DFT results

DFT (r2SCAN) predicts that tetragonal Cd₂B₂SiO₇ (P-42₁m) has a cell volume per atom of 10.0 Å³ per atom.
MS1 predicts that monoclinic Sc₄PSeS₂ (P2/m) has a mean density of states in a window of roughly ±0.2 eV centred on E_F of 0.418 states/eV per atom.
DFT (r2SCAN) gives rhombohedral PbMoF₆ (R-3) a mean density of states in a window of roughly ±0.2 eV centred on E_F of 0.971 states/eV per atom, a spin polarisation of the electronic states near the Fermi level of 100 % and a highest spin moment of any atom of 1.745 Bohr magnetons.
DFT (r2SCAN) gives tetragonal NbAs (I4₁md) (-1.5% strain applied along the [110] axis) an average transverse strain of 0.375 %.
PET-OMat-S (machine-learned potential) predicts that tetragonal MnCo₅Ga₂ (I4/mmm) (ε_biax = +2% in the (110) plane) has a cell volume per atom of 11.9 Å³ per atom.
hybrid DFT (HSE06) gives cubic PdBr₂ (Pa-3) a cell volume per atom of 22.4 Å³ per atom. In experiments on PdBr2 (C2/c), the volume is 27.39 Å³/atom (diffraction).
vdW-DF-C09 predicts that cubic CrMn₂Co (Fm-3m) (remark: doubtful: it includes the strain energy of another functional's geometry) has a formation enthalpy of 0.15 eV per atom.
DFT-PBEsol gives Co7Au (Fm-3m) (on the lattice of Co7Cu) (remark: doubtful: two programs disagree under PBEsol) a C11 of 405.0 GPa, a C12 of 264.7 GPa and a polycrystalline Poisson's ratio ν (Hill average) of 0.316.
DFT (LDA) predicts that trigonal WMo₂Se₄Te₂ (P3m1) (+3.6% strain applied along the [11-20] axis) has a harmonic mean of the directional hole effective masses of 0.657 m0.
hybrid DFT (HSE06) predicts that Cs2FeBrF6 (I4/mmm) (+2.4% uniaxial strain along [110], other dimensions held) has a net magnetization of 0.50 Bohr magnetons per atom.
SevenNet-l3i5 (machine-learned potential) predicts that tetragonal UFe₂Si₂ (I4/mmm) (ε_biax = +0.75% in the (001) plane) (remark: without LO-TO splitting) has a maximum zone-center phonon frequency (no LO-TO splitting) of 408 cm-1.
DFT-PBEsol gives ZnTe (R3m) a calculated E_gap of 1.25 eV. Experiment gives ZnTe (F-43m) a band gap of 2.39 eV (2 K).
DFT (r2SCAN) predicts that Sn2HgSeTe2 (I4/mmm) has a mean density of states in a window of roughly ±0.2 eV centred on E_F of 0.222 states/eV per atom.
DFT (r2SCAN) predicts that monoclinic Sr₂LuInTe₄ (P2/m) (under an applied pressure of 3 GPa) has a cell volume per atom of 32.5 Å³ per atom.
DFT (r2SCAN) gives tetragonal Ba₅Si (P4/mmm) a formation enthalpy of -0.08 eV per atom.
DFT (r2SCAN) gives monoclinic PtCu₂ (C2/m) (under an applied pressure of 16 GPa) a cell volume per atom of 11.9 Å³ per atom.